Calculated properties

With DFT-PBE, we obtain for substitutional zirconium on the aluminum site (6-fold site) in InAlO₃ [P1] (site fraction 1/6) a lattice constant a of 3.175 Å, a lattice constant b of 6.348 Å, a lattice constant c of 6.730 Å, a mean distance from the doped site to its 6 nearest neighbours of 2.153 Å and a change in volume per atom of 5.518 %.
With rev-vdW-DF2, we obtain for a 2D form of 1T-titanium diselenide (N = 2 layers) a density of states within about 0.2 eV of the Fermi level of 0.288 states/eV per atom.
With DFT-PBEsol, we obtain for a (100)-oriented MnP-type nickel monosilicide surface (5.0 Å thick) a work function of 4.80 eV. In experiments on NiSi (Pnma), the work function is 4.82 eV.
Calculations on a (010)-oriented Sb₄SeTe₅ surface [Cm] (4.2 Å thick) with PBE+D3(BJ) yield a theoretical smallest direct gap of 1.536 eV.
With optB88-vdW, we obtain for a sheet of HfSnZr2O8 a mean electron mass of 0.38 electron masses.
Calculations on zircon-type erbium orthovanadate with DFT-HSE06 yield a largest spin moment on one atom of 2.965 μB.
Calculations on the neutral hafnium vacancy (site 3 of 3) in Hf₃Zr [Pmm2] (supercell size: 32 atoms) with DFT-PBE yield a density of states within about 0.4 eV of the Fermi level of 0.892 states/eV per atom.
With DFT-r2SCAN, we obtain for TiMo₂ReS₈ [Pmm2] a density of states within about 0.4 eV of the Fermi level of 0.398 states/eV per atom.
Calculations on a (110)-oriented hafnium silicate surface [F4̄3m] (8.7 Å thick) with DFT (LDA) yield an electron affinity of 5.22 eV.
With DFT-r2SCAN, we obtain for the neutral carbon vacancy (site 2 of 5) in TaSi₄C₅ [R3m] (40 atoms per supercell, pure elements as reference) a defect formation energy of 1.14 eV.
With HSE06+D3(BJ)-ATM, we obtain for a (110)-oriented chalcopyrite NaPN₂ surface (8.8 Å thick) a theoretical smallest direct gap of 4.351 eV.
Calculations on defect chalcopyrite zinc aluminum selenide with DFT-PBE yield a shear modulus (Hill average) of 24.15 GPa, a Young's modulus (Hill average) of 59.85 GPa, an elastic constant C11 of 57.23 GPa, an elastic constant C12 of 25.79 GPa, an elastic constant C13 of 29.44 GPa and an elastic constant C33 of 60.80 GPa.
Calculations on a neutral lithium interstitial defect in diamond cubic silicon (54 atoms per supercell, pure elements as reference) with DFT-PBEsol yield a defect formation energy of 0.15 eV.
With DFT-PBEsol, we obtain for the (11-20) surface of Hg4ZnSe5 [R3m] (6.4 Å film) an electron affinity of 4.53 eV.
Calculations on a sheet of GeSb2Se2Te2 [R3m] (2 layers) with rev-vdW-DF2 (remark: doubtful: the gap is so narrow that the bands may be crossed or inverted) yield a theoretical band gap of 0.04 eV.
Calculations on a 2D form of antimony trisulfide with DFT (LDA) yield an electron affinity of 4.38 eV.
With PBE+D3(BJ), we obtain for ZrSn₃S₈ [P2/m] a volume of 22.5 Å³ per atom.
Calculations on a (110)-oriented Fe₂CoNi surface [P4/mmm] (8.1 Å thick) with DFT-PBE yield a surface energy of 2.25 J/m².
Calculations on potassium bismuth sulfide [R3̄m] with DFT-r2SCAN yield a lattice constant a of 4.128 Å and a lattice constant c of 22.19 Å. When it is measured, a = 4.12, c = 22.09 Å (single crystal, single-crystal X-ray diffraction).
Calculations on a neutral Se-on-Ge antisite (next to 1 S and 2 Se) in a sheet of Ge2SSe (32-atom cell, from the pure elements) with DFT-PBEsol (remark: doubtful) yield a defect formation energy of 1.47 eV.
Calculations on the (001) surface of AuIn2Sb2 [P2/c] (8.6 Å film) with DFT-r2SCAN yield a density of states within about 0.2 eV of the Fermi level of 0.342 states/eV per atom.
Calculations on substitutional antimony on the germanium site in beta-germanium nitride [P6₃/m] (site fraction 1/12) with DFT-r2SCAN yield a lattice constant a of 8.112 Å, a lattice constant c of 3.133 Å, a mean distance from the doped site to its 4 nearest neighbours of 2.043 Å and a change in volume per atom of 2.962 %.
Calculations on orthorhombic nickel germanide with DFT (LDA) yield an energy of formation of -0.31 eV per atom.
Calculations on a (110)-oriented SrCaPCl surface [P4/mmm] (6.1 Å thick) with DFT-r2SCAN yield a mean distance to the nearest neighbour of 2.879 Å, a distance between the film's outermost nuclei of 3.334 Å and a shortest distance between two atoms of 2.879 Å.